- Bi2Ba5Te2 in R3, no. 146: HSE computed band gap 1.53 eV
- GdHf16V(CN2)9N18 in P3: HSE computed band gap 2.67 eV
- VCu2AgO4 in C2/c, no. 15: HSE computed band gap 1.85 eV
- V2O5 in I4/m, no. 87: HSE computed band gap 3.24 eV [experiment: V2O5 (orthorhombic layered (Pmmn)): optical gap = 2.3 eV (single crystal, 300 K, transmission EELS)]
- Al5Re2Li in P4/mmm, no. 123: r²SCAN computed band gap 0.00 eV
- NbY3O7 in Imma, no. 74: HSE computed band gap 4.20 eV
- TiO2 in C2/m: r2SCAN+U computed band gap 2.99 eV [experiment: TiO2 (phase not stated): band gap = 3.2 eV]
- AlLaCaGeO6 in Pc, no. 7: r²SCAN computed band gap 4.59 eV
- ScCsO2 in C2/c, no. 15: HSE computed band gap 4.77 eV
- Ga15AgLa8O36 in P2, no. 3: r2SCANh computed band gap 2.15 eV
- Cs2HgSnS4 in P-1: HSE computed band gap 3.07 eV
- NbCsTeO6 in Ima2, no. 46: HSE computed band gap 4.24 eV